Computed values

Q: What does DFT (r2SCAN) give for α-Ca(BH4)2 in Fddd?
A: The r2SCAN gap without the coupling is 5.38 eV.

Q: What does DFT (r2SCAN) give for Gd3Pt5 in P-62m?
A: The mean Bader basin volume (Gd) is 16.0 Å³ and the mean Bader basin volume (Pt) is 23.4 Å³.

Task: estimate the r²SCAN+U result for AgNi2TeO6 in P1.
Answer: volume 11.3 Å³/atom

Q: What does DFT (r2SCAN) give for CsCl-type IrGa in Pm-3m?
A: The permittivity at 633 nm (ε1) is 2.7 and the permittivity at 633 nm (ε2) is 17.

Task: estimate the DFT (r2SCAN) result for Nb2NiGa3 in P63/mmc.
Answer: plasma frequency 3.03 eV, rms Fermi velocity 4.03 ×10⁵ m/s, resistivity times mean free path 22.9 ×10⁻¹⁶ Ω m², lowest plasma frequency 2.38 eV, highest plasma frequency 4.02 eV and resistivity times mean free path along best axis 13.5 ×10⁻¹⁶ Ω m²

Q: What does DFT (r2SCAN) give for Ti8SnBi2 in C2/m?
A: The states at Fermi level with spin-orbit coupling is 0.56 per eV per atom.

Q: What does r²SCAN+rVV10 give for Rb4KTl3Cl8 in R-3m?
A: The shear modulus is 8.2 GPa, the Young's modulus is 21.8 GPa, the Poisson ratio is 0.33, the density is 3.97 g/cm³, the hydrostatic bulk modulus is 21.2 GPa and the universal anisotropy index is 5.2.

Task: estimate the r²SCAN+U result for BaTbMn2O6 in P21/c (remark: 4f levels left out).
Answer: theoretical whole band gap of the insulating spin 3.34 eV

Measurements on Yb2Cu2O5 (Pna21) find a volume of 12.65 Å³/atom (diffraction).
Q: What does DFT (r2SCAN) give for Yb2Cu2O5 in Pna21?
A: The volume is 12.6 Å³/atom.

Task: estimate the DFT (r2SCAN) result for the 193Ir Mössbauer spectrum of MnRh2IrO8 in Cmmm.
Answer: isomer shift against Ir metal (Ir) -0.31 mm/s

Q: What does DFT (r2SCAN) give for Zr8CN2 in C2/m?
A: The states at the Fermi level per eV per atom of its element (Zr 4d) is 0.48, the states at the Fermi level per eV per atom of its element (C 2p) is 0.083 and the states at the Fermi level per eV per atom of its element (N 2p) is 0.049.

Task: estimate the DFT (r2SCAN) result for FePt2 in I4/mmm.
Answer: magnetisation 1.05 T and spin polarisation at Fermi level -41 %